formula, symmetry, system, method, remark, result, experiment
Cu3NiO6, P-3m1, -, r²SCAN+U, -, E_form -0.67 eV per atom, -
La2ScAs, I4/mmm, -, DFT (r2SCAN), -, net magnetic moment μ 0.39 μB per atom, -
CaMnBi2, P4/nmm, -, DFT (r2SCAN), -, V/N 28.3 Å^3/atom, volume 28.05 Å³/atom (diffraction)
CaPtOF2, Pmm2, -, DFT (r2SCAN), -, V/N 13.4 Å^3/atom, -
MgTaO3, Pnma, -, DFT (r2SCAN), -, V/N 11.0 Å^3/atom, -
Co2NiGa4, I4/mmm, -, DFT (r2SCAN), -, net magnetic moment μ 0.00 μB per atom, -
CdCr2S3(010) slab, Cc, -, DFT (r2SCAN), -, WF 4.71 eV, -
CuCo3O4, C2/m, -, r²SCAN+U, -, Js 0.30 T; energy advantage of parallel spin alignment over the best alternative arrangement -83 meV per magnetic atom, -
Ta2NiC2, I4/mmm, -, DFT (r2SCAN), -, compression modulus 281 GPa, -
LaCu3O6, R-3, -, DFT (r2SCAN), -, net magnetic moment μ 0.00 μB per atom, -
FeBi, P-1, -, r²SCAN+rVV10, -, ρ 9.24 g cm⁻³; formation energy with respect to competing phases 52 meV per atom; cohesive energy (E_coh) 3.68 eV per atom; density of states at the Fermi energy 0.47 per eV per atom, -
SrZr3CS5, P-1, -, DFT (r2SCAN), -, net magnetic moment μ 0.00 μB per atom, -
FeBSe3, R-3, -, r²SCAN+rVV10, -, ρ 5.53 g cm⁻³; formation energy with respect to competing phases 65 meV per atom; cohesive energy (E_coh) 4.10 eV per atom, -
Pd3SnO5, P2/m, -, r²SCAN+rVV10, -, ρ 7.74 g cm⁻³; formation energy with respect to competing phases 107 meV per atom; cohesive energy (E_coh) 4.40 eV per atom; density of states at the Fermi energy 0.09 per eV per atom, -
Lu2NiO4, Pnma, -, r²SCAN+U, -, ρ 9.55 g cm⁻³; formation energy with respect to competing phases 173 meV per atom, -
Mg3Ta2N4, P21/m, -, DFT (r2SCAN), -, ρ 7.84 g cm⁻³; formation energy with respect to competing phases 49 meV per atom; cohesive energy (E_coh) 5.63 eV per atom; density of states at the Fermi energy 0.13 per eV per atom, -
VZnC, P1, -, DFT (r2SCAN), the magnetic order is undecided, net magnetic moment μ 0.00 μB per atom, -
BeGaAsTe, R3m, nonmagnetic calculation, hybrid DFT (HSE06), -, calculated band-gap energy 1.08 eV, -
Sr2C3, R-3m, -, "the learned potential PET-MAD, at its own relaxed structure and not DFT's", -, "equilibrium volume predicted by a machine-learned interatomic potential 19.79 Å^3/atom; E_f (MLIP energies, MLIP-relaxed geometries) -0.110 eV per atom; ΔE_MLIP vs. competing phases (all phases MLIP-relaxed) 75 meV per atom", -
Y2MgMoO6, P21/c, -, DFT (r2SCAN), -, ρ 5.62 g cm⁻³; formation energy with respect to competing phases 75 meV per atom; cohesive energy (E_coh) 6.40 eV per atom, -
Rh4SbTe3, P63/mmc, -, DFT (r2SCAN), -, E_form -0.38 eV per atom, -
SiP2O7, P63/m, -, hybrid DFT (HSE06), -, calculated minimum direct band gap 8.19 eV, -
CeMgCu4, F-43m, -, DFT (r2SCAN), -, E_form -0.15 eV per atom, -
Cs2S, Fm-3m, -, DFT (r2SCAN), -, E_form -1.23 eV per atom, "Cs2S (Pnma): formation enthalpy -359.8 kJ/mol (298.15 K, National Bureau of Standards evaluated thermochemical table)"